r2SCAN gives β-Sn2P2O7 in P-1 (remark: without LO-TO splitting) a maximum zone-center phonon frequency (no LO-TO splitting) of 1188 cm-1.

r2SCAN predicts that rocksalt CdS in Fm-3m (remark: without LO-TO splitting) has a maximum zone-center phonon frequency (no LO-TO splitting) of 139 cm-1. In the lab, CdS (F-43m) shows a highest zone-centre phonon of 246 cm⁻¹ (film, 4.1 nm, 100 K, in situ resonant Raman).

r2SCAN gives Cu₃F₁₂Sb in Im-3m (remark: has imaginary modes; without LO-TO splitting) a maximum zone-center phonon frequency (no LO-TO splitting) of 697 cm-1.

r2SCAN gives AgGaHg₂S₄ in I-42m (remark: without LO-TO splitting) a maximum zone-center phonon frequency (no LO-TO splitting) of 332 cm-1.

r²SCAN+rVV10 predicts that GaSiTe in R-3m (remark: without LO-TO splitting) has a maximum zone-center phonon frequency (no LO-TO splitting) of 463 cm-1.

r2SCAN predicts that BaO₂₄P₆Sn₄ in R-3 (remark: without LO-TO splitting) has a maximum zone-center phonon frequency (no LO-TO splitting) of 1226 cm-1.

r²SCAN+rVV10 predicts that HgSe₄SnTl₂ in I-42m (remark: without LO-TO splitting) has a maximum zone-center phonon frequency (no LO-TO splitting) of 237 cm-1.

r²SCAN+U predicts that BMn₂O₄ in P2₁/c (remark: without LO-TO splitting) has a maximum zone-center phonon frequency (no LO-TO splitting) of 1362 cm-1.

r2SCAN gives Al₄CaO₇ in Pmn2₁ (remark: without LO-TO splitting) a maximum zone-center phonon frequency (no LO-TO splitting) of 969 cm-1.

r²SCAN+U gives jarosite-type Fe₃H₆O₁₄RbSe₂ (remark: without LO-TO splitting) a maximum zone-center phonon frequency (no LO-TO splitting) of 3604 cm-1.

r²SCAN+rVV10 predicts that C18H14MnN8O4 in P-1 (remark: without LO-TO splitting) has a maximum zone-center phonon frequency (no LO-TO splitting) of 3512 cm-1.

r²SCAN+rVV10 gives Ag₂F₈Sb in C2/m (remark: has imaginary modes; without LO-TO splitting) a maximum zone-center phonon frequency (no LO-TO splitting) of 653 cm-1.

r2SCAN gives N₂OSrW in P1 (remark: without LO-TO splitting) a maximum zone-center phonon frequency (no LO-TO splitting) of 1048 cm-1.

r2SCAN gives LaO₆Y₃ in Ia-3 (remark: without LO-TO splitting) a maximum zone-center phonon frequency (no LO-TO splitting) of 572 cm-1.

r²SCAN+rVV10 gives CuInMg₂Se₄ in Cm (remark: without LO-TO splitting) a maximum zone-center phonon frequency (no LO-TO splitting) of 322 cm-1.

r²SCAN+rVV10 gives CdSnSbAs in Cc (remark: without LO-TO splitting) a maximum zone-center phonon frequency (no LO-TO splitting) of 221 cm-1.

r²SCAN+U predicts that Sr2NbMoO6 in C2/m (remark: has imaginary modes; without LO-TO splitting) has a maximum zone-center phonon frequency (no LO-TO splitting) of 796 cm-1.

r²SCAN+rVV10 gives SrI2 in Pnma (remark: without LO-TO splitting) a maximum zone-center phonon frequency (no LO-TO splitting) of 138 cm-1.

r²SCAN+rVV10 gives Br₈CsH₂Os in P-1 (remark: without LO-TO splitting) a maximum zone-center phonon frequency (no LO-TO splitting) of 1990 cm-1.

r²SCAN+U gives Al₂Mn₃O₁₂Si₃ garnet (remark: without LO-TO splitting) a maximum zone-center phonon frequency (no LO-TO splitting) of 1030 cm-1.

r²SCAN+rVV10 predicts that AgAl₄InSe₈ in C2 (remark: without LO-TO splitting) has a maximum zone-center phonon frequency (no LO-TO splitting) of 402 cm-1.

r2SCAN predicts that CsGdMo₂O₈ in P2/c (remark: without LO-TO splitting) has a maximum zone-center phonon frequency (no LO-TO splitting) of 969 cm-1.

r²SCAN+U predicts that Cr3(PO4)2 in P21/c (remark: without LO-TO splitting) has a maximum zone-center phonon frequency (no LO-TO splitting) of 1193 cm-1.

r2SCAN predicts that AsCa₄OSb in I4mm (remark: without LO-TO splitting) has a maximum zone-center phonon frequency (no LO-TO splitting) of 378 cm-1.

r2SCAN gives Ba₃LiO₆Sb in R-3c (remark: without LO-TO splitting) a maximum zone-center phonon frequency (no LO-TO splitting) of 633 cm-1.

r2SCAN predicts that BiC₄N₄RbS₄ in P2₁2₁2 (remark: without LO-TO splitting) has a maximum zone-center phonon frequency (no LO-TO splitting) of 2105 cm-1.

r2SCAN predicts that Sr4Zr3TiO12 in P-1 (remark: without LO-TO splitting) has a maximum zone-center phonon frequency (no LO-TO splitting) of 811 cm-1.

r2SCAN gives La4Cu4O4Se3S in P4mm (remark: without LO-TO splitting) a maximum zone-center phonon frequency (no LO-TO splitting) of 531 cm-1.

r2SCAN gives AsCoLi in P4/nmm (remark: without LO-TO splitting) a maximum zone-center phonon frequency (no LO-TO splitting) of 346 cm-1.

r²SCAN+U predicts that CaFeLaO₆W in P1 (remark: without LO-TO splitting) has a maximum zone-center phonon frequency (no LO-TO splitting) of 764 cm-1.

r2SCAN predicts that Ag3BiF7 in Cm (remark: without LO-TO splitting) has a maximum zone-center phonon frequency (no LO-TO splitting) of 440 cm-1.

r²SCAN+rVV10 gives 4H-NbSe₂ (remark: without LO-TO splitting) a maximum zone-center phonon frequency (no LO-TO splitting) of 301 cm-1.